Simulation summary

Formula & Space group & System & Theory & Remark & Result & measured \\
\hline
Cs2SnBr3Cl3 & R3m & 1 + 1 superlattice & HSE06@PBE & - & calculated electronic band gap 3.00 eV & - \\
trigonal Mn3Fe3SnGe & P3m1, #156 & 2 + 2 superlattice & DFT-PBEsol & doubtful & N(E) within ~0.4 eV of E_F 0.930 states/eV per atom; spin polarization near the Fermi level 8.72 % & - \\
hexagonal tin antimonide & P6/mmm, #191 & 1 + 1 superlattice & PW91 & - & N(E) within ~0.4 eV of E_F 0.544 states/eV per atom & - \\
monoclinic Ta2Mo2CN & P2/m, #10 & - & DFT-r2SCAN & - & average distance from Mo to its 3 nearest neighbors 2.156 Å & - \\
Cs2TlInCl6 & Fm-3m & 1 + 1 superlattice & DFT-PBE & - & orientationally averaged effective hole mass (harmonic average) 0.730 m_e & - \\
trigonal GaInNAs & P3m1, #156 & - & DFT-PBE & - & N(E) within ~0.4 eV of E_F 0.291 states/eV per atom & - \\
rhombohedral Au2Bi2PNCl2 & R3m, #160 & 1 + 1 superlattice & rVV10 & - & calculated electronic band gap 0.00 eV & - \\
tetragonal ordered HfSn0.5Si0.5O4 & I-4m2, #119 & - & revTPSS & doubtful: it includes the strain energy of another functional's geometry & formation energy from the elements -2.75 eV atom⁻¹ & - \\
AlGaP2 & P-4m2 & 2 + 2 superlattice & MACE-MPA-0+D3(BJ) (machine-learned potential) & - & Hill-averaged shear modulus G_H 41.88 GPa; VRH-averaged elastic modulus E 109.2 GPa; VRH Poisson's ratio 0.304; theoretical Vickers hardness (H_v, empirical model) 6.325 GPa; longitudinal sound velocity v_l (polycrystalline) 6.752 km/s; transverse sound velocity v_t of the polycrystalline aggregate 3.585 km/s & - \\
tungsten ditelluride & - & two-dimensional (2D) nanosheet, two layers, parallel, Te over a hollow & DFT (LDA) & - & calculated E_g^dir 1.049 eV & - \\
tetragonal Ru2ZnSn & P4/mmm, #123 & - & DFT-r2SCAN & - & D_calc 10.73 g/cm³; avg. NN distance r_NN 2.671 Å; a-axis lattice constant 3.139 Å; lattice parameter c 6.066 Å; average distance from Sn to its 8 nearest neighbors 2.725 Å & - \\
fluorite-type nickel disilicide & - & - & DFT-PBE & - & average volume per atom 13.6 A^3/atom & volume 13.17 Å³/atom (diffraction) \\
tetragonal ordered MnAlSi0.5Ge0.5 & P4mm, #99 & 1 + 1 superlattice & DFT-PBEsol & - & average volume per atom 14.0 A^3/atom & - \\
hexagonal BaAgBi & P63/mmc, #194 & - & DFT-PBE & - & Hill-averaged shear modulus G_H 21.49 GPa; VRH-averaged elastic modulus E 53.24 GPa; elastic stiffness coefficient c11 79.50 GPa; elastic stiffness coefficient c12 29.06 GPa; elastic stiffness coefficient c13 16.58 GPa; elastic stiffness coefficient c33 42.02 GPa & - \\
hcp Co & P63/mmc & - & DFT-r2SCAN & - & net magnetization 1.74 μB per atom & saturation moment per atom 1.72 μB (bulk) \\
Sb2Se2Te & - & sheet, two layers, turned 180°, Se over Sb & PBE+D3(BJ) & doubtful & electron affinity (EA) 4.19 eV & - \\